We ran SevenNet-l3i5 (machine-learned potential) on InGaPBi (space group P3m1) (at the lattice parameters of InGaPSb) and found that its lowest optical phonon at the zone centre (negative if imaginary) is 40.72 cm⁻¹.

When Al2NP (space group Pmn21) is calculated with DFT-r2SCAN, the formation energy is -0.89 eV/atom.

We ran MACE-MPA-0 (machine-learned potential) on PtNi2Ge4 (space group R-3m) and found that its elastic constant C44 is 54.50 GPa, its Poisson's ratio (Hill average) is 0.349, its longitudinal speed of sound in a polycrystal is 4.435 km/s, its transverse speed of sound in a polycrystal is 2.137 km/s and its elastic Debye temperature is 285.3 K.

Experiment gives Bi2Te2S (R-3m) a band gap of 0.22 eV (polycrystal, from the Seebeck coefficient against temperature). We ran DD-r2SCANH+SOC on tetradymite (Bi2Te2S) (space group R-3m) and found that its computed smallest direct gap is 0.254 eV.